First-principles data

Crystal & Space group & Case & Theory & Remark & Result & measured \\
\hline
FeP3O11 & C2/c & at 300 K & r2SCAN+U & - & lattice heat conductivity 2.8 W/(m·K); isotopically pure κ$_{ph}$ 2.8 W/(m·K); lattice thermal conductivity at a crystallite size of 100 nm 2.1 W/(m·K); lattice contribution to the thermal diffusivity 1.4 mm²/s; volumetric specific heat at constant volume 1.94 MJ/(m³ K); heat-capacity-weighted relative anharmonic linewidth (% of phonon frequency) 1.8 & - \\
orthorhombic GaCu$_{2}$TbSr$_{2}$O$_{7}$ & Ima2 & at a temperature of 300 K & r²SCAN & - & κ$_{L}$ along a 2.2 W/(m·K); phonon thermal conductivity along b 3.3 W/(m·K); c-axis lattice thermal conductivity 4.0 W/(m·K) & - \\
AgCrZrS4 & Imma & at 600 K & r²SCAN & - & κ$_{L}$ along a 1.3 W/(m·K); phonon thermal conductivity along b 1.3 W/(m·K); c-axis lattice thermal conductivity 0.87 W/(m·K) & - \\
FeAu3O6 & C2/m & at 600 K & r2SCAN+U & - & lattice heat conductivity 7.7 W/(m·K); isotopically pure κ$_{ph}$ 7.7 W/(m·K); lattice thermal conductivity at a crystallite size of 100 nm 5.7 W/(m·K); lattice contribution to the thermal diffusivity 2.6 mm²/s; volumetric specific heat at constant volume 2.95 MJ/(m³ K); heat-capacity-weighted relative anharmonic linewidth (% of phonon frequency) 2.4 & - \\
CaRh2O4 & Pnma & at 300 K & r²SCAN & - & lattice heat conductivity 15 W/(m·K); isotopically pure κ$_{ph}$ 15 W/(m·K); lattice thermal conductivity at a crystallite size of 100 nm 9.5 W/(m·K); lattice contribution to the thermal diffusivity 5.1 mm²/s; volumetric specific heat at constant volume 2.88 MJ/(m³ K); heat-capacity-weighted relative anharmonic linewidth (% of phonon frequency) 1.3 & - \\
Ba4TeS3 & Cmmm & at 600 K & r2SCAN+rVV10 & - & lattice heat conductivity 1.4 W/(m·K); isotopically pure κ$_{ph}$ 1.4 W/(m·K); lattice thermal conductivity at a crystallite size of 100 nm 1.0 W/(m·K); lattice contribution to the thermal diffusivity 1.2 mm²/s; volumetric specific heat at constant volume 1.17 MJ/(m³ K); heat-capacity-weighted relative anharmonic linewidth (% of phonon frequency) 7.9 & - \\
monoclinic CoBa$_{2}$Si$_{2}$O$_{7}$ & - & at a temperature of 600 K & r2SCAN+U & - & lattice heat conductivity 1.6 W/(m·K); isotopically pure κ$_{ph}$ 1.6 W/(m·K); lattice thermal conductivity at a crystallite size of 100 nm 1.4 W/(m·K); lattice contribution to the thermal diffusivity 0.66 mm²/s; volumetric specific heat at constant volume 2.49 MJ/(m³ K); heat-capacity-weighted relative anharmonic linewidth (% of phonon frequency) 5.7 & - \\
orthorhombic TaCa$_{5}$N$_{5}$ & Pbcm & at a temperature of 600 K & r²SCAN & - & lattice heat conductivity 2.3 W/(m·K); isotopically pure κ$_{ph}$ 2.3 W/(m·K); lattice thermal conductivity at a crystallite size of 100 nm 2.0 W/(m·K); lattice contribution to the thermal diffusivity 0.96 mm²/s; volumetric specific heat at constant volume 2.40 MJ/(m³ K); heat-capacity-weighted relative anharmonic linewidth (% of phonon frequency) 4.3 & - \\
orthorhombic Mg$_{2}$AsN$_{3}$ & Cmc2$_{1}$ & at a temperature of 300 K & r²SCAN & - & lattice heat conductivity 43 W/(m·K); isotopically pure κ$_{ph}$ 44 W/(m·K); lattice thermal conductivity at a crystallite size of 100 nm 20 W/(m·K); lattice contribution to the thermal diffusivity 18 mm²/s; volumetric specific heat at constant volume 2.39 MJ/(m³ K); heat-capacity-weighted relative anharmonic linewidth (% of phonon frequency) 0.62 & - \\
rhombohedral BiCr$_{3}$B$_{4}$O$_{12}$ & R32 & at a temperature of 600 K & r2SCAN+U & - & κ$_{L}$ along a 4.5 W/(m·K); phonon thermal conductivity along b 4.5 W/(m·K); c-axis lattice thermal conductivity 4.6 W/(m·K) & - \\
tetragonal AlCu$_{2}$BSe$_{4}$ & I$\bar{4}$ & at a temperature of 600 K & r²SCAN & - & lattice heat conductivity 2.4 W/(m·K); isotopically pure κ$_{ph}$ 2.4 W/(m·K); lattice thermal conductivity at a crystallite size of 100 nm 1.5 W/(m·K); lattice contribution to the thermal diffusivity 1.1 mm²/s; volumetric specific heat at constant volume 2.09 MJ/(m³ K); heat-capacity-weighted relative anharmonic linewidth (% of phonon frequency) 4.6 & - \\
orthorhombic Cr$_{2}$Ca$_{2}$O$_{5}$ & Ima2 & at a temperature of 300 K & r2SCAN+U & - & lattice heat conductivity 3.7 W/(m·K); isotopically pure κ$_{ph}$ 3.7 W/(m·K); lattice thermal conductivity at a crystallite size of 100 nm 3.0 W/(m·K); lattice contribution to the thermal diffusivity 1.4 mm²/s; volumetric specific heat at constant volume 2.65 MJ/(m³ K); heat-capacity-weighted relative anharmonic linewidth (% of phonon frequency) 3.0 & - \\
NaSmSe2 & R-3m & at 300 K & r2SCAN+rVV10 & - & κ$_{L}$ along a 4.6 W/(m·K); phonon thermal conductivity along b 4.6 W/(m·K); c-axis lattice thermal conductivity 1.6 W/(m·K) & - \\
monoclinic PdSe$_{2}$ & P2$_{1}$/c & at a temperature of 300 K & r2SCAN+rVV10 & - & lattice heat conductivity 11 W/(m·K); isotopically pure κ$_{ph}$ 11 W/(m·K); lattice thermal conductivity at a crystallite size of 100 nm 6.5 W/(m·K); lattice contribution to the thermal diffusivity 6.2 mm²/s; volumetric specific heat at constant volume 1.78 MJ/(m³ K); heat-capacity-weighted relative anharmonic linewidth (% of phonon frequency) 0.77 & PdSe2 (Pbca): thermal conductivity = 25.35 W/(m K) (nanostructure, 7.2 nm, in the basal plane, 295 K, micro-Raman thermometry) \\
Na4SnSe4 & P-421c & at 300 K & r2SCAN+rVV10 & - & κ$_{L}$ along a 0.88 W/(m·K); phonon thermal conductivity along b 0.88 W/(m·K); c-axis lattice thermal conductivity 0.86 W/(m·K) & - \\
orthorhombic CrAsSe$_{3}$ & Pnma & at a temperature of 300 K & r2SCAN+rVV10 & - & lattice heat conductivity 3.2 W/(m·K); isotopically pure κ$_{ph}$ 3.2 W/(m·K); lattice thermal conductivity at a crystallite size of 100 nm 2.4 W/(m·K); lattice contribution to the thermal diffusivity 1.8 mm²/s; volumetric specific heat at constant volume 1.74 MJ/(m³ K); heat-capacity-weighted relative anharmonic linewidth (% of phonon frequency) 1.3 & - \\
tetragonal TiCu$_{2}$Ag$_{2}$S$_{4}$ & I$\bar{4}$2m & at a temperature of 300 K & r²SCAN & - & lattice heat conductivity 0.73 W/(m·K); isotopically pure κ$_{ph}$ 0.73 W/(m·K); lattice thermal conductivity at a crystallite size of 100 nm 0.56 W/(m·K); lattice contribution to the thermal diffusivity 0.38 mm²/s; volumetric specific heat at constant volume 1.90 MJ/(m³ K); heat-capacity-weighted relative anharmonic linewidth (% of phonon frequency) 6.6 & - \\
tetragonal YScAs$_{2}$O$_{8}$ & I$\bar{4}$m2 & at a temperature of 600 K & r²SCAN & - & κ$_{L}$ along a 3.5 W/(m·K); phonon thermal conductivity along b 3.5 W/(m·K); c-axis lattice thermal conductivity 4.3 W/(m·K) & - \\
triclinic TiMgO$_{3}$ & P$\bar{1}$ & at a temperature of 300 K & r²SCAN & - & lattice heat conductivity 13 W/(m·K); isotopically pure κ$_{ph}$ 13 W/(m·K); lattice thermal conductivity at a crystallite size of 100 nm 7.8 W/(m·K); lattice contribution to the thermal diffusivity 6.4 mm²/s; volumetric specific heat at constant volume 2.10 MJ/(m³ K); heat-capacity-weighted relative anharmonic linewidth (% of phonon frequency) 1.9 & TiMgO3 (R-3): thermal conductivity = 6.7 W/(m K) (ceramic, 298 K, 1.7% porosity) \\
orthorhombic CuErBaSe$_{3}$ & Cmcm & at a temperature of 600 K & r2SCAN+rVV10 & - & κ$_{L}$ along a 1.7 W/(m·K); phonon thermal conductivity along b 0.82 W/(m·K); c-axis lattice thermal conductivity 0.95 W/(m·K) & - \\
hexagonal Fe$_{2}$CuAgO$_{4}$ & P$\bar{6}$m2 & at a temperature of 600 K & r2SCAN+U & - & κ$_{L}$ along a 6.9 W/(m·K); phonon thermal conductivity along b 6.9 W/(m·K); c-axis lattice thermal conductivity 10 W/(m·K) & - \\
monoclinic V$_{2}$Mg$_{2}$CuO$_{8}$ & P2$_{1}$/c & at a temperature of 300 K & r²SCAN & - & lattice heat conductivity 6.2 W/(m·K); isotopically pure κ$_{ph}$ 6.2 W/(m·K); lattice thermal conductivity at a crystallite size of 100 nm 4.3 W/(m·K); lattice contribution to the thermal diffusivity 2.2 mm²/s; volumetric specific heat at constant volume 2.75 MJ/(m³ K); heat-capacity-weighted relative anharmonic linewidth (% of phonon frequency) 1.6 & - \\
α-Hg2MoO4 & C2/c & at 600 K & r2SCAN+rVV10 & - & lattice heat conductivity 1.2 W/(m·K); isotopically pure κ$_{ph}$ 1.2 W/(m·K); lattice thermal conductivity at a crystallite size of 100 nm 1.0 W/(m·K); lattice contribution to the thermal diffusivity 0.49 mm²/s; volumetric specific heat at constant volume 2.42 MJ/(m³ K); heat-capacity-weighted relative anharmonic linewidth (% of phonon frequency) 7.4 & - \\
tetragonal SnBa$_{2}$CsS$_{4}$Cl & I4/mcm & at a temperature of 300 K & r2SCAN+rVV10 & - & κ$_{L}$ along a 0.99 W/(m·K); phonon thermal conductivity along b 0.99 W/(m·K); c-axis lattice thermal conductivity 1.5 W/(m·K) & - \\
orthorhombic La$_{2}$BaSe$_{4}$ & Pnma & at a temperature of 300 K & r2SCAN+rVV10 & - & lattice heat conductivity 1.5 W/(m·K); isotopically pure κ$_{ph}$ 1.5 W/(m·K); lattice thermal conductivity at a crystallite size of 100 nm 1.2 W/(m·K); lattice contribution to the thermal diffusivity 1.1 mm²/s; volumetric specific heat at constant volume 1.30 MJ/(m³ K); heat-capacity-weighted relative anharmonic linewidth (% of phonon frequency) 1.4 & - \\
Ba6SeS5 & C2/m & at 300 K & r2SCAN+rVV10 & - & κ$_{L}$ along a 5.5 W/(m·K); phonon thermal conductivity along b 5.1 W/(m·K); c-axis lattice thermal conductivity 5.6 W/(m·K) & - \\
rhombohedral TiMn$_{3}$S$_{6}$ & R3 & at a temperature of 300 K & r²SCAN & metallic, and in good metals electrons carry most of the heat; the lattice part leaves out scattering by electrons, so may be too high & κ$_{L}$ along a 2.7 W/(m·K); phonon thermal conductivity along b 2.7 W/(m·K); c-axis lattice thermal conductivity 3.6 W/(m·K) & - \\
tetragonal Hf$_{2}$Gd$_{2}$O$_{5}$S$_{2}$ & I4/mmm & at a temperature of 300 K & r²SCAN & - & κ$_{L}$ along a 8.4 W/(m·K); phonon thermal conductivity along b 8.4 W/(m·K); c-axis lattice thermal conductivity 4.1 W/(m·K) & - \\
cubic ordered ZnSe$_{0.25}$S$_{0.75}$ & P$\bar{4}$3m & at a temperature of 300 K & r²SCAN & - & lattice heat conductivity 21 W/(m·K); isotopically pure κ$_{ph}$ 22 W/(m·K); lattice thermal conductivity at a crystallite size of 100 nm 7.1 W/(m·K); lattice contribution to the thermal diffusivity 11 mm²/s; volumetric specific heat at constant volume 1.86 MJ/(m³ K); heat-capacity-weighted relative anharmonic linewidth (% of phonon frequency) 1.5 & - \\
orthorhombic AlLa$_{3}$O$_{6}$ & Cmc2$_{1}$ & at a temperature of 300 K & r²SCAN & - & lattice heat conductivity 3.1 W/(m·K); isotopically pure κ$_{ph}$ 3.1 W/(m·K); lattice thermal conductivity at a crystallite size of 100 nm 2.2 W/(m·K); lattice contribution to the thermal diffusivity 1.5 mm²/s; volumetric specific heat at constant volume 2.14 MJ/(m³ K); heat-capacity-weighted relative anharmonic linewidth (% of phonon frequency) 2.5 & - \\
monoclinic V$_{2}$SnSrO$_{8}$ & C2/c & at a temperature of 300 K & r²SCAN & - & lattice heat conductivity 1.8 W/(m·K); isotopically pure κ$_{ph}$ 1.8 W/(m·K); lattice thermal conductivity at a crystallite size of 100 nm 1.5 W/(m·K); lattice contribution to the thermal diffusivity 0.88 mm²/s; volumetric specific heat at constant volume 2.06 MJ/(m³ K); heat-capacity-weighted relative anharmonic linewidth (% of phonon frequency) 3.3 & - \\
monoclinic Ga$_{2}$Ag$_{2}$Te$_{3}$Se & C2 & at a temperature of 300 K & r2SCAN+rVV10 & - & κ$_{L}$ along a 1.0 W/(m·K); phonon thermal conductivity along b 1.1 W/(m·K); c-axis lattice thermal conductivity 1.1 W/(m·K) & - \\